Computed values

We ran DFT (PBE) on HfZrSi₂O₈ (I4̄m2, No. 119) (+1.6% biaxial strain in the (001) plane) and found that its lattice parameter a is 6.768 Å, its length of lattice vector c is 5.962 Å, its D_calc is 5.520 g/cm³, its average distance from each atom to its closest neighbor is 1.734 Å, its distance from zirconium to the closest atom in its first coordination shell is 2.190 Å and its maximum distance from Zr to its first-shell neighbors is 2.267 Å.
We ran PET-MAD-S 1.6 (machine-learned potential) on CsSn₄As₃ (P4/mmm, No. 123) (remark: doubtful: it relaxed to a cell whose proportions differ from the given one's by over 8%; without LO-TO splitting) and found that its highest phonon wavenumber at q = 0 (without LO–TO splitting) is 166 cm⁻¹.
We ran DFT (PBE) on Mg₂Hg₃Zn₃S₈ (P3m1, No. 156) and found that its calculated VBM–CBM gap is 0.43 eV.
We ran HSE06 hybrid DFT on AlBN₂ (Amm2, No. 38) (at 0.5 GPa) and found that its calculated VBM–CBM gap is 3.84 eV.
When TaNbN2 (Pmm2) (+3% biaxial strain in the (001) plane) is calculated with DFT (PBE), the density of states within about 0.2 eV of the Fermi energy is 0.047 states/eV per atom, the elastic strain energy is 42.48 meV/atom and the ⟨σ_∥⟩ (tension positive) is 19.67 GPa.
We ran PET-MAD-S 1.6 (machine-learned potential) on In₄PAs₃ (Pc, No. 7) and found that its formation energy is -0.38 eV/atom.
We ran DFT (PBEsol) on Ga3Al2P4As (Cm) (remark: doubtful) and found that its electron effective mass is 0.35 m₀.
We ran DFT (PBEsol) on wurtzite InN (P63mc) (+2% biaxial strain in the (0001) plane) and found that its volume is 15.9 Å^3/atom. Experimentally, unstrained InN (P63mc) has a volume of 15.39 Å³/atom (diffraction).
We ran DFT (PBEsol) on Cs₃LaBr₆ (Fm3̄m, No. 225) (remark: doubtful) and found that its reciprocal of the direction-averaged inverse hole effective mass is 2.526 m₀.
When Zr₂SeTe₃ (P3m1, No. 156) (+1.5% shear strain between [11-20] and [0001]) is calculated with PBE+D3(BJ), the density of states within about 0.2 eV of the Fermi energy is 0.305 states/eV per atom, the elastic strain energy is 0.417 meV/atom and the τ_shear is 0.322 GPa.
When K₃TaNb₂O₉ (Cm, No. 8) is calculated with DFT (PBEsol), the volume is 12.8 Å^3/atom.
When CdHgTe₂ (Cm, No. 8) (Cm order with 56% unlike pairs) is calculated with MACE-MPA-0 (machine-learned potential), the formation energy is -0.34 eV/atom.